First-principles data

Formula; Symmetry; System; Functional; Result; experimental value
LiNaB2C2; P-6m2; -; HSE06@PBE; theoretical Eg^dir 1.844 eV; -
Ba3GeO; Pm-3m; -; LC-ωPBE; theoretical Eg^dir 3.552 eV; Ba3GeO (Pnma): optical gap = 0.58 eV (at an unstated temperature, by diffuse reflectance, on a polycrystal)
Cs2GeClBr3; Immm; -1% biaxial strain in the (001) plane; HSE06 hybrid DFT; "theoretical Eg^dir 1.864 eV; mh* (harmonic average over directions) 0.197 m0; strain energy Es 1.105 meV/atom; mean in-plane stress σ∥ (positive = tensile) -0.444 GPa"; -
SnPb4Se2Te3; I4mm; -; HSE06 hybrid DFT; theoretical Eg^dir 0.506 eV; -
CdSrRb2P2; P-4m2; -; HSEsol; theoretical Eg^dir 1.428 eV; -
MgCaTeSO8; P3m1; -; HSE06 hybrid DFT; theoretical Eg^dir 4.685 eV; -
Ga2Se2Te; I4_1md; +1% biaxial strain in the (100) plane, other dimensions held; PBEsol+D3(BJ); theoretical Eg^dir 1.623 eV; -
Ta2SnO6; C2/c; -; r²SCAN+D3(BJ)-ATM; theoretical Eg^dir 2.442 eV; -
ZnMgSe2; R3m; -; GW (G0W0@HSE06); theoretical Eg^dir 3.373 eV; -
BiSb3P4Te4; P1; -; HSE06+D3(BJ); theoretical Eg^dir 0.870 eV; -
arsenopyrite-type RhSb2; -; -1.2% uniaxial strain along [100]; CAM-B3LYP; theoretical Eg^dir 2.484 eV; -
TiTlLiF6; P312; -1.5% biaxial strain in the (0001) plane; HSE06 hybrid DFT; "theoretical Eg^dir 5.227 eV; strain energy Es 1.967 meV/atom; mean in-plane stress σ∥ (positive = tensile) -0.842 GPa"; -